First-principles data

Ti2HfRh3 (P4/mmm, #123)
functional: HSE06 hybrid DFT
volume: 15 Å³/atom

Nb2Ag (C2/m, #12)
functional: N12
volume: 17 Å³/atom

Ba4RhAsBrCl (P2/m, #10), uniaxial strain ∥ [010]: -1%
functional: r2SCAN meta-GGA
remark: doubtful
mean electronic relative permittivity: 6.443
long-wavelength refractive index (mean over directions): 2.538

MgHf3P4 (Pm-3m, #221)
functional: r2SCAN meta-GGA
lowest optical phonon at the zone centre (negative if imaginary): 74.42 cm⁻¹

InO (I4/mmm, #139)
functional: SevenNet-l3i5 (machine-learned potential)
volume: 19 Å³/atom

AuGaO2 (R-3m, #166), at 10 gigapascals
functional: MACE-MPA-0 (machine-learned potential)
volume: 12 Å³/atom

RhPt3Zn4 (P4/mmm, #123), shear strain of +3% between the [100] and [001] directions
functional: GGA-PBEsol
density of states within about 0.2 eV of the Fermi level: 0.213 states/eV per atom
energy relative to the unstrained cell: 4.281 meV/atom
shear stress: 3.313 GPa

Ta2Ru (P-3m1)
functional: r2SCAN meta-GGA
phonon-limited resistivity at 300 K: 12 μΩ cm

InGa4PAs4 (R3m), -0.75% biaxial strain in the (0001) plane
functional: GGA-PBEsol
energy relative to the unstrained cell: 1.240 meV/atom
mean in-plane stress, positive in tension: -1.156 GPa

Sc3In3HfSe8 (R-3m, #166)
functional: PET-OMAD-S+D3(BJ) (machine-learned potential)
volume: 24 Å³/atom

NaCd2AlSe3S (Cm, #8)
functional: HSE06 hybrid DFT
calculated band gap: 2.5 eV

ordered Cs0.5Rb0.5LiZnO2 (C222, #21), uniaxial strain ∥ [001]: +2%
functional: r2SCAN+D3(BJ)-ATM
remark: without LO-TO splitting
highest zone-center phonon frequency: 562 cm-1

Mg3V2O8 (Cmce), +3.6% uniaxial strain along [001]
functional: PET-MAD-S 1.6 (machine-learned potential)
volume: 11 Å³/atom

AlB2P2Sb (P3m1)
functional: r2SCAN meta-GGA
remark: without LO-TO splitting
highest zone-center phonon frequency: 701 cm-1

SbSe (P-3m1, #164)
functional: r2SCAN+D3(BJ)
calculated band gap: 0.0 eV

Ta2Si (I4/mcm, #140), under biaxial strain of -1.5% in the (001) plane
functional: r2SCAN meta-GGA
strain normal to the (001) plane: 1.561 %

Ag3PS4 (Pmn21, #31), under biaxial strain of +1% in the (100) plane
functional: GW (G₀W₀@r2SCAN)
calculated smallest direct gap: 2.070 eV
experiment: unstrained Ag3PS4 (Pmn21): band gap 2.43 eV (powder, diffuse reflectance)

Nb2W3Mo4 (P-3m1, #164)
functional: SevenNet-0 (machine-learned potential)
remark: without LO-TO splitting
highest zone-center phonon frequency: 213 cm-1

ordered CdSiP0.5Sb1.5 (C2, #5)
functional: MACE-MPA-0 (machine-learned potential)
shear modulus (Hill average): 15.21 GPa
Young's modulus (Hill average): 41.00 GPa
Poisson's ratio (Hill average): 0.348
longitudinal speed of sound in a polycrystal: 3.632 km/s
transverse speed of sound in a polycrystal: 1.753 km/s
elastic Debye temperature: 192.3 K

Ca2ScSe3 (C2/m, #12)
functional: MACE-MPA-0 (machine-learned potential)
volume: 24 Å³/atom

Ag2SnPbBr6 (Cm, #8)
functional: GGA-PBEsol
lowest optical phonon at the zone centre (negative if imaginary): 12.33 cm⁻¹
mean electronic relative permittivity: 4.745
long-wavelength refractive index (mean over directions): 2.178

Ca2AlNbO6 (I4/m, #87)
functional: MACE-MPA-0 (machine-learned potential)
formation energy: -3.1 eV/atom

MoTi2Al (Fm-3m)
functional: DFT-LDA
density of states within about 0.2 eV of the Fermi level: 0.728 states/eV per atom
mean Fermi velocity: 3.056 10⁵ m/s

PrPdSn (P-62m, #189)
functional: PBEsol+U+SOC
net magnetic moment: 0.7 μB/atom

stannite Ag2ZnSiS4
functional: r2SCAN+SOC
hole mass (harmonic mean over directions): 1.096 m_e

Cu2HgSiSeS2Te (Cm), -0.5% uniaxial strain along [100]
functional: SevenNet-l3i5 (machine-learned potential)
volume: 23 Å³/atom

NiAlCu2 (I-4m2, #119)
functional: GGA-PBEsol
elastic Debye temperature: 417.5 K

SrAu2Sn2 (P21/m, #11)
functional: r2SCAN meta-GGA
remark: without LO-TO splitting
highest zone-center phonon frequency: 167 cm-1

fluorite-type SrCl2 (Fm-3m)
functional: r2SCAN meta-GGA
calculated band gap: 5.9 eV
experiment: band gap 7.5 eV (Cl K and L2)

NbRh3 (Pm-3m, #221), under biaxial strain of -2% in the (111) plane
functional: r2SCAN+SOC
volume: 14 Å³/atom
experiment: unstrained NbRh3 (Pm-3m): volume 14.43 Å³/atom (diffraction)

Ba2CaMgC4O12 (Pm, #6)
functional: SevenNet-l3i5+D3(BJ) (machine-learned potential)
lowest optical phonon at the zone centre (negative if imaginary): -68.37 cm⁻¹

ordered Cd0.5Zn0.5S0.75Se0.25 (R3m, #160)
functional: r2SCAN+D4
calculated smallest direct gap: 1.651 eV